Calculated properties

Task: estimate the DFT (r2SCAN) result for Ti2Ge3Si (space group C2221).
Answer: net magnetic moment μ 0.00 μB/atom

Task: estimate the r²SCAN+rVV10 result for monoclinic Ga2Si2O7 (space group P21/c, monoclinic).
Answer: ρ_calc 4.29 g/cc, energy relative to competing phases 28 meV atom⁻¹ and cohesive energy of the solid 5.85 eV/atom

Q: What does r²SCAN+rVV10 give for cubic NbTa3 (space group Fm-3m, cubic)?
A: The spin polarization of the current (negative for minority spin) is 0.00 %, the square root of the Fermi-surface average of v_F² is 6.55 10⁵ m/s, the minimum plasma frequency over all directions is 8.82 eV, the ρλ is 4.3 10⁻¹⁶ Ω m², the product of bulk resistivity and mean free path along the most favourable axis is 4.3 10⁻¹⁶ Ω m² and the resistivity scaling figure of merit ρ_0 × λ (worst axis) is 4.3 10⁻¹⁶ Ω m².

Q: What does DFT (r2SCAN) give for orthorhombic IrScGe (space group Pnma, orthorhombic)?
A: The lowest mode Grüneisen parameter among Γ-point phonons above 50 cm⁻¹ is 1.30, the −∂ln ω/∂ln V of the highest-frequency phonon at Γ is 1.68, the slope of wavenumber versus pressure for the highest mode at the Brillouin zone centre is 3.04 cm⁻¹ per GPa, the maximum zone-center phonon frequency without the nonanalytic correction is 294 cm^-1, the pressure slope dν/dP of the highest-wavenumber Raman band is 3.04 cm⁻¹ per GPa and the bulk modulus from hydrostatic compression is 163 GPa.

Task: estimate the DFT (r2SCAN) result for orthorhombic CdAg6Mg (space group Pmm2, orthorhombic) (spin-orbit: if heavy).
Answer: 300 K resistivity of 8-nm-wide square nanowires from r2SCAN, corrected for spin-orbit interaction where applicable 14.4 μΩ-cm

Task: estimate the DFT (r2SCAN) result for LaRhF6 (space group R-3).
Answer: atomic volume 15.5 Å³/atom

Task: estimate the DFT (r2SCAN) result for ThW2O8 (space group C2/c).
Answer: r2SCAN-BTE κ_l ∥ a at 300 K 1.05 W/(m·K), b-axis κ_l at T = 300 K obtained by solving the BTE with the r²SCAN functional 0.83 W/(m·K), c-axis phonon thermal conductivity κ_ph at T = 300 K (Boltzmann transport equation, r²SCAN meta-GGA) 1.02 W/(m·K), phonon mean free path at 50% cumulative lattice thermal conductivity at 300 K (BTE, r2SCAN) 2.0 nm, direction-averaged phonon thermal conductivity of the isotopically pure crystal at 300 K from the Boltzmann transport equation with r2SCAN 1.01 W/(m·K) and four-phonon contribution to the total scattering rate of heat-carrying phonons at 300 K (BTE, r2SCAN) 41.4 %

Q: What does r²SCAN+rVV10 give for trigonal GaSiS3 (space group P-31m, trigonal)?
A: The E_f is -0.65 eV/atom.

Task: estimate the DFT (r2SCAN) result for orthorhombic MoScGe (space group Pnma, orthorhombic).
Answer: G 85 GPa and modulus of elasticity 213 GPa

Task: estimate the hybrid DFT (HSE06) result for yavapaiite-type BaZrP2O8.
Answer: calculated smallest direct band-gap energy E_g,dir 6.22 eV

Task: estimate the an independent-particle absorption spectrum (r²SCAN, shifted to HSE06's gap) result for 4H-ZnS (space group P63mc).
Answer: calculated absorption onset relative to the band gap 0.03 eV, optical anisotropy Δn (589 nm) 0.010 and RI at 589 nm 2.37
Measurements on ZnS (phase not stated) find a refractive index of 2.356 (298 K). Measurements on ZnS (wurtzite, P63mc) find a size of the birefringence of 0.004 (single crystal, at 1400 nm).

Task: estimate the r²SCAN+DMFT at 600 K with a fixed double counting result for Co2VSi (space group Fm-3m).
Answer: daylight transmittance of a 10 nm film of the metal from dynamical mean-field theory 11 %, calculated paramagnetic-state gap in the dynamical mean-field theory calculation of optical properties 0.0 eV, DMFT optical conductivity integrated up to 0.5 eV, normalized to the band-structure value 76 %, DMFT-calculated linear absorption coefficient for 5000 nm light 28.1 per μm, DMFT reflectance at 5000 nm 86 % and DMFT solar absorptance of a flat surface 43.1 %

Task: estimate the r²SCAN+rVV10 result for tetragonal SnHgCu2Te4 (space group I-42m, tetragonal).
Answer: E_f -0.17 eV/atom

Task: estimate the G0W0 with spin-orbit coupling result for cubic ZnMg3O4 (space group Pm-3m, cubic).
Answer: calculated electronic band gap 5.14 eV

Q: What does DFT (r2SCAN) give for the (103) surface of Ti6ON2 (space group Pnnm)?
A: The work function is 3.08 eV.

Q: What does r²SCAN, with independent particles give for cubic MgLa3N (space group Pm-3m, cubic)?
A: The imaginary refractive index k of the film at 365 nm is 1.69 and the n_film(365 nm) is 1.46.

Q: What does anisotropic Eliashberg theory in r²SCAN give for Hf2CS MAX phase (space group P63/mmc, hexagonal)?
A: The anisotropic Eliashberg T_c (r2SCAN) is 0.0 K.

Q: What does r²SCAN+rVV10 give for rhombohedral Cr2TlTe4 (space group R-3m, rhombohedral)?
A: The atomic volume is 27.1 Å³/atom.

Task: estimate the DFT (r2SCAN) result for NaAlGe (space group P4/nmm).
Answer: ρ_calc 3.23 g/cc, energy relative to competing phases -121 meV atom⁻¹, cohesive energy of the solid 3.12 eV/atom and density of states at the Fermi energy 0.10 per eV per atom

Task: estimate the hybrid DFT (HSE06) result for triclinic CuGd3O6 (space group P-1, triclinic).
Answer: calculated smallest direct band-gap energy E_g,dir 2.44 eV and calculated band gap in the presence of spin-orbit coupling 2.13 eV

Task: estimate the an optimally tuned hybrid result for β-silicon nitride.
Answer: calculated electronic band gap 6.78 eV
Experimentally, Si3N4 (amorphous) has a band gap of 5.0 eV (298 K).

Task: estimate the DFT (r2SCAN) result for Sc4SnS2 (space group Cmcm).
Answer: G 45 GPa and modulus of elasticity 116 GPa

Task: estimate the DFT (r2SCAN) result for SrSc2O4 (space group Pnma).
Answer: atomic volume 12.5 Å³/atom

Task: estimate the HSE06+D3 result for hexagonal Pt3SmH3 (space group P63/mmc, hexagonal).
Answer: E_f -0.65 eV/atom

Task: estimate the DFT-PBEsol result for LaWN3 (space group R3c) (temperature: 300).
Answer: κ_L in the highest-conductivity direction (BTE, PBEsol, 300 K) 6.44 W/(m·K), orientation-averaged κ_ph at 300 K with all elements monoisotopic, from PBEsol Boltzmann transport 6.40 W/(m·K), proportion of heat-carrying phonon scattering caused by 4-phonon interactions at 300 K (Peierls-Boltzmann equation, DFT-PBEsol) 5.9 %, phonon mean free path at 50% cumulative lattice thermal conductivity at 300 K (BTE, PBEsol) 10.2 nm, a-axis lattice thermal conductivity at 300 K (BTE, PBEsol) 6.44 W/(m·K) and BTE-calculated LTC parallel to the b axis at 300 K using the PBEsol functional 6.44 W/(m·K)

Task: estimate the DFT (r2SCAN) result for the (01-18) facet of rhombohedral PbZr4C3 (space group R-3m, rhombohedral).
Answer: E_surf 1.45 J/m²

Task: estimate the DFT (r2SCAN) result for orthorhombic Cu4Se5S (space group Pmmn, orthorhombic).
Answer: G 15 GPa and modulus of elasticity 42 GPa

Q: What does PBEsol+U give for rhombohedral Tc2Cr3InSe8 (space group R-3m, rhombohedral) (remark: without LO-TO splitting)?
A: The highest Γ-point phonon frequency is 270 cm^-1.

Q: What does phonons at Γ and the response to a field (r²SCAN+rVV10) give for monoclinic BiSbTe3 (space group P2/m, monoclinic)?
A: The zero-frequency dielectric constant ε(0) given to AMSET is 106.9 and the effective polar optical phonon energy ħω_po is 16 meV.

Task: estimate the r²SCAN+rVV10 result for monoclinic sodium hexafluoroaluminate (space group P21/c, monoclinic).
Answer: atomic volume 11.2 Å³/atom
In experiments on it, the volume is 11.72 Å³/atom (diffraction).

Task: estimate the DFT (r2SCAN) result for monoclinic ScBiCa2O6 (space group P21/c, monoclinic).
Answer: static dielectric constant ε_0 22.0

Q: What does r²SCAN+rVV10 give for orthorhombic Rh5Ho2B4 (space group Fmmm, orthorhombic)?
A: The E_f is -0.80 eV/atom.